DFT results

Calculations on a nanosheet of monoclinic SnH₂F₂ (No. 4) (2-layer-thick film) with HSE06+D3(BJ) yield an ionization potential (IP) of 6.53 eV.

With DFT-r2SCAN, we obtain for the cubic tin dioxide(001) surface (No. 227) (6.7 Å slab) an ionization potential (IP) of 6.52 eV. As measured, SnO2 (rutile, P42/mnm) has an ionisation energy of 8.5 eV.

Calculations on the monoclinic Cu₂ZrS₃(001) surface (No. 12) (12.8 Å slab) with r2SCAN+D3(BJ)-ATM yield an ionization potential (IP) of 4.75 eV.

Calculations on the trigonal SrMgZn₂Ge₂(11-20) surface (No. 164) (8.6 Å slab) with DFT-r2SCAN yield an ionization potential (IP) of 3.33 eV.

With DFT-r2SCAN, we obtain for the cation-ordered orthorhombic zinc titanium nitride(010) surface (9.7 Å slab) an ionization potential (IP) of 4.61 eV.

Calculations on the hexagonal NaGeSb(10-10) surface (No. 186) (7.0 Å slab) with DFT-PBEsol yield an ionization potential (IP) of 3.80 eV.

With DFT (LDA), we obtain for the orthorhombic In₃PAs₂(100) surface (No. 44) (6.4 Å slab) an ionization potential (IP) of 5.15 eV.

Calculations on the tetragonal Ba₃ZnN₂O(110) surface (No. 123) (5.7 Å slab) with DFT-PBEsol yield an ionization potential (IP) of 2.14 eV.